Simulation summary

We ran GGA-PBEsol on tetragonal ordered Hf0.5Zr0.5C (P4/mmm) and found that its density is 9.772 g/cm³ and its mean distance to the nearest neighbour is 2.319 Å.
We ran RPBE on α-chromia (+1.2% shear, axes [11-20] and [1-100]) and found that its largest spin moment on one atom is 2.457 μB. Experimentally, unstrained Cr2O3 (corundum, R-3c) has an ordered moment of 2.8 μB (for Cr, neutron diffraction).
When cubic lanthanum hexaboride (Pm-3m) (uniaxial [001] strain of +1.5%) is calculated with PET-OMat-S (machine-learned potential), the volume is 10.4 Å³/atom. Measurements on unstrained LaB6 (Pm-3m) find a volume of 10.26 Å³/atom (diffraction).
We ran GGA-PBEsol on Sn7Si3 (Imm2) (+2% biaxial strain in the (001) plane) and found that its lattice constant a is 3.888 Å, its lattice constant b is 5.804 Å, its lattice constant c is 21.57 Å, its density is 6.245 g/cm³, its mean distance to the nearest neighbour is 2.777 Å and its shortest distance from Sn to its first shell of neighbours is 2.713 Å.